formula, symmetry, system, theory, remark, result, experiment
Co2Ni2IrAl5, C2/m, -, MACE-MPA-0 (machine-learned potential), -, formation energy -0.69 eV/atom, -
chalcopyrite AgInS2, I-42d, "Ga substituting for In, 1 in 10", MS2, doubtful: it includes the strain energy of another functional's geometry, substitution energy E_sub -0.32 eV, -
Ti3MoNi2, P4/mmm, -, EAM (force field), doubtful: it relaxed to a cell whose proportions differ from the given one's by over 8%, elastic constant C44 88.01 GPa; Poisson's ratio (Hill) 0.319; vL (polycrystal) 5.659 km s⁻¹; transverse elastic wave velocity in the polycrystal 2.915 km s⁻¹; θD from the mean sound velocity 393.5 K, -
LaTiGe3, P63/mmc, "neutral interstitial boron atom (B(i)), supercell size: 30 atoms", HISS, -, "near-Fermi-level density of states (DOS, window half-width ≈ 0.4 eV) 0.281 states/eV per atom", -
LaBS3, C2/m, "aluminum incorporated on the boron sublattice (Al(B)), substituted fraction x = 1/8", HSE, -, theoretical largest energy gap near the Fermi level 2.803 eV; theoretical ε(lowest unoccupied) − ε(highest occupied) 2.803 eV, undoped LaBS3 (Pna21): band gap 3.18 eV
Sb4SSeTe4, -, "neutral missing antimony atom (v(Sb)) (site 4 of 4) in a sheet, supercell size: 20 atoms", GGA-PBEsol, doubtful, work function Φ 5.18 eV, -
WIr, -, "(110) film, about 8 Å thick", HSE, -, "near-Fermi-level density of states (DOS, window half-width ≈ 0.2 eV) 0.585 states/eV per atom", -
8H-carborundum, -, "zinc incorporated on the silicon sublattice (Zn(Si)) (site 4 of 4), x_Zn = 3.12%", r²SCAN, "doubtful: the moment doesn't fit the electron count, so bands are partly filled on this k-mesh", total spin moment per cell 0.875 Bohr magnetons; largest local magnetic moment (spin contribution) 0.129 Bohr magnetons, -
M-type gadolinium orthotantalate, C2/c, "zirconium incorporated on the gadolinium sublattice (Zr(Gd)), substituted fraction x = 1/4", GGA-PBEsol, -, total spin moment per cell 20.04 Bohr magnetons; largest local magnetic moment (spin contribution) 6.806 Bohr magnetons, -
LiCNS (010), Pnma, 9.1 Å thick, r2SCAN+D3(BJ)-ATM, -, E_surf 0.24 J/m², -
MgHfAgZn, F-43m, -, r²SCAN, -, theoretical electronic band gap 0.00 eV, -
Sn2TeSe6, -, "neutral tin-on-selenium antisite (Sn(Se)) (next to 1 Sn and 2 Te) in a sheet, supercell size: 27 atoms", r2SCAN+D3(BJ), doubtful, IP 5.75 eV, -
Mg3Cd3Zn2Se8, P-4, "indium incorporated on the cadmium sublattice (In(Cd)) (site 2 of 2), substituted fraction x = 1/6", SevenNet-l3i5 (machine-learned potential), -, substitution energy E_sub 0.15 eV, -
La12In3Ga, P4/mmm, "zirconium incorporated on the lanthanum sublattice (Zr(La)) (site 3 of 5), substituted fraction x = 1/24", r²SCAN, -, lattice parameter along the a axis 4.987 Å; lattice parameter c 20.25 Å; mean dopant-site bond length (CN = 12) 3.445 Å; per-atom volume change ΔV/V0 -1.590 %, -
Zr2RhPt3Si4, P-4m2, "neutral Si vacancy (site 3 of 3), 40-atom cell", MS-B86bl, -, "near-Fermi-level density of states (DOS, window half-width ≈ 0.4 eV) 0.330 states/eV per atom", -
IrSF, -, "lead incorporated on the iridium sublattice (Pb(Ir)) in a sheet, substituted fraction x = 1/12", r2SCAN+rVV10, -, total spin moment per cell 1 Bohr magnetons; largest local magnetic moment (spin contribution) 0.093 Bohr magnetons, -
TiTa3Nb2Ge3, R3, -, r²SCAN, -, average volume per atom 18.0 Å³/atom, -
ZrNiCuAl, P-3m1, "gallium incorporated on the aluminum sublattice (Ga(Al)) (next to 6 Ni), substituted fraction x = 1/8", GGA-PBEsol, -, "near-Fermi-level density of states (DOS, window half-width ≈ 0.4 eV) 0.546 states/eV per atom", -
HfRh2Al5 (100), I4/mmm, 8.1 Å thick, r²SCAN, -, E_surf 2.01 J/m², -
BaSrPtO3, C2/m, "phosphorus incorporated on the oxygen sublattice (P(O)) (site 2 of 3), substituted fraction x = 1/18", HSE, doubtful: the cell isn't fully relaxed, theoretical largest energy gap near the Fermi level 1.028 eV; theoretical ε(lowest unoccupied) − ε(highest occupied) 1.028 eV; total spin moment per cell 1 Bohr magnetons; largest local magnetic moment (spin contribution) 0.335 Bohr magnetons, -
FrNbOBr4, C2, -, HSE, -, theoretical largest energy gap near the Fermi level 2.872 eV; theoretical ε(lowest unoccupied) − ε(highest occupied) 2.872 eV, -
TiMoTe4, P-3m1, "selenium incorporated on the tellurium sublattice (Se(Te)) (site 1 of 4), substituted fraction x = 1/24", vdW-DF2, -, "near-Fermi-level density of states (DOS, window half-width ≈ 0.4 eV) 0.378 states/eV per atom", -
Ga8P5As3, P1, "neutral missing phosphorus atom (v(P)) (site 5 of 5), supercell size: 32 atoms", HSE, -, theoretical largest energy gap near the Fermi level 0.536 eV; theoretical ε(lowest unoccupied) − ε(highest occupied) 0.000 eV, -
Zr5TaZn4 (110), P4/mmm, 7.1 Å thick, HISS, -, work function Φ 4.20 eV, -
RbKPtTe2, Imm2, "Na substituting for Rb, 1 in 8", evGW0@r2SCAN, -, theoretical largest energy gap near the Fermi level 1.878 eV; theoretical ε(lowest unoccupied) − ε(highest occupied) 1.878 eV, -
NbGe, P213, -, HSE, -, theoretical electronic band gap 0.00 eV, -
Sc6Sn2Si, P31m, "yttrium incorporated on the scandium sublattice (Y(Sc)) (12-fold site), substituted fraction x = 1/18", HISS, -, "near-Fermi-level density of states (DOS, window half-width ≈ 0.4 eV) 0.744 states/eV per atom", -
Hf3ZrTiSe9Cl, -, "two-dimensional structure, closely spaced dopants", HSE, -, "near-Fermi-level density of states (DOS, window half-width ≈ 0.4 eV) 0.267 states/eV per atom", -
TiCr2O6, P-31m, -, GGA-PBEsol, -, formation energy -2.31 eV/atom, -
AuCuIn2Te4, I-4, -, optB88-vdW, -, theoretical ε(lowest unoccupied) − ε(highest occupied) 0.000 eV, -
cubic Laves phase UIr2, -, "yttrium incorporated on the uranium sublattice (Y(U)), substituted fraction x = 1/8", HISS, -, "near-Fermi-level density of states (DOS, window half-width ≈ 0.4 eV) 0.621 states/eV per atom; spin polarization near EF 16.92 %; largest local magnetic moment (spin contribution) 2.429 Bohr magnetons", -
Te2BiAsCl2, Cm, -, HSE06+D3, -, average volume per atom 30.7 Å³/atom, -